Within LDA, B2 LuAu (-2% biaxial strain in the (111) plane) is found to have a theoretical band gap of 0.00 eV. As measured, unstrained LuAu (CsCl type, Pm-3m) has a band gap of 0 eV (a metal, no gap).
ordered Cd0.5Hg0.5Te [P3m1] (at 2 GPa) was studied in GGA-PBE (remark: doubtful: so small a gap may close between the k-points), where its theoretical band gap equals 0.09 eV.
Within GGA-PBEsol, ordered Hf0.25Ti0.5Zr0.25O2 [Pmm2] (+1.8% shear strain between [010] and [001]) is found to have a theoretical band gap of 2.04 eV.
Within GW (G0W0@PBE), rutile TiO2 [P42/mnm] is found to have a theoretical band gap of 3.09 eV. In experiments on TiO2 (P42/mnm), the band gap is 3.06 eV (rutile, 298 K, stated as direct).
TaCo2 [Fd-3m] (+1% biaxial strain in the (111) plane) was studied in GGA-PBE, where its theoretical band gap equals 0.00 eV.
Within GW (G0W0@PBE), half-Heusler YPdSb is found to have a theoretical band gap of 0.51 eV.
Sn2Ge3SiN8 [C2/m] (-0.8% uniaxial strain along [100]) was studied in GGA-PBEsol, where its theoretical band gap equals 0.91 eV.
Ga2O2Se [I4/mmm] was studied in LDA, where its theoretical band gap equals 0.00 eV.
RbFeZr2O6 [Amm2] (on the lattice of KFeZr2O6) was studied in GGA-PBEsol, where its theoretical band gap equals 0.59 eV.
Within LDA, CoAuCuIn [F-43m] (-1.2% biaxial strain in the (110) plane) is found to have a theoretical band gap of 0.00 eV.
ordered Ga0.75Al0.25Sb [P3m1] was studied in LDA (remark: doubtful: the gap is so narrow that the bands may be crossed or inverted), where its theoretical band gap equals 0.08 eV.
CuAu-I ordered In0.5Ga0.5As (+1.5% biaxial strain in the (001) plane) was studied in HSE06, where its theoretical band gap equals 0.28 eV. Experimentally, unstrained In0.5Ga0.5As (alloy, F-43m) has a band gap of 0.81 eV.
ZrPtGe [F-43m] was studied in LDA (VWN), where its theoretical band gap equals 1.25 eV.
ordered Cd0.5Zn0.5S0.5Se0.5 [P3m1] (+3% biaxial strain in the (11-20) plane, other dimensions held) was studied in HSE06@PBE, where its theoretical band gap equals 1.36 eV. In experiments on Cd0.5Zn0.5S0.5Se0.5 (wurtzite, P63mc), the band gap is 2.45 eV (film, 300 K, optical transmission).
Mn3Co4 [R-3m] was studied in AM05, where its theoretical band gap equals 0.00 eV.
Within LDA, In2GaP3 [P3m1] (on the lattice of In2GaAs3) is found to have a theoretical band gap of 0.00 eV.
ordered GaTe0.125Se0.875 [P3m1] (-2.4% biaxial strain in the (0001) plane) was studied in PBEsol+D3, where its theoretical band gap equals 0.47 eV.
TiGe [P63/mmc] (started as wurtzite) was studied in GGA-PBEsol, where its theoretical band gap equals 0.00 eV.
H2NiO2 [P3m1] was studied in rev-vdW-DF2 (remark: not the ground state), where its theoretical band gap equals 0.58 eV. In the lab, H2NiO2 (P-3m1) shows an optical gap of 3.7 eV (approximate, p-type, discharged electrode material, optical absorption).
Within optB88-vdW, CdP2SnS6 [R-3] (R-3 order with 100% unlike pairs) is found to have a theoretical band gap of 1.41 eV.
Within GW (G0W0@PBE), 2H-MoTe2 (+3.6% uniaxial strain along [1-100]) is found to have a theoretical band gap of 0.87 eV. Experimentally, unstrained MoTe2 (2H, P63/mmc) has a band gap of 0.86 eV (300 K, near-infrared transmission in diamond anvil cell).
cubic perovskite BaZrO3 (+2.25% shear strain between [001] and [110]) was studied in GW (G0W0@PBE), where its theoretical band gap equals 4.50 eV. Measurements on unstrained BaZrO3 (Pm-3m) find a band gap of 4.97 eV (powder, 295 K, diffuse reflectance).
Te6O11Br2 [Cmcm] was studied in r²SCAN, where its theoretical band gap equals 3.03 eV.
Na2H2SbBr [Pm] was studied in PBE0@PBE, where its theoretical band gap equals 1.71 eV.
Within HSEsol, BaTiO3 [I4/m] is found to have a theoretical band gap of 3.90 eV. Experiment gives BaTiO3 (perovskite) a band gap of 3.2 eV (approximate, undoped).
Th2FeN3 [Immm] was studied in r²SCAN, where its theoretical band gap equals 0.00 eV.
SnO2 [P4_2/nmc] (on the lattice of ZrO2) was studied in GW (G0W0@PBE), where its theoretical band gap equals 1.86 eV. Experiment gives SnO2 (P42/mnm) a band gap of 3.5 eV (n-type electrode).
Within HSEsol, SnSSe [P-3m1] is found to have a theoretical band gap of 1.13 eV. Experiment gives SnSSe (alloy, P-3m1) a band gap of 1.59 eV (nanostructure, diffuse reflectance).
Within GGA-PBE, CoPd3GeSi3 [Pm] is found to have a theoretical band gap of 0.00 eV.
Within GW (G0W0@PBEsol), B6N5P [R3] (-3.6% biaxial strain in the (0001) plane) is found to have a theoretical band gap of 4.32 eV.
Na2SnMoO6 [R-3] was studied in PBE0@PBE, where its theoretical band gap equals 4.90 eV.
Co2PdNi2 [R-3m] (+1% biaxial strain in the (0001) plane) was studied in GGA-PBE, where its theoretical band gap equals 0.00 eV.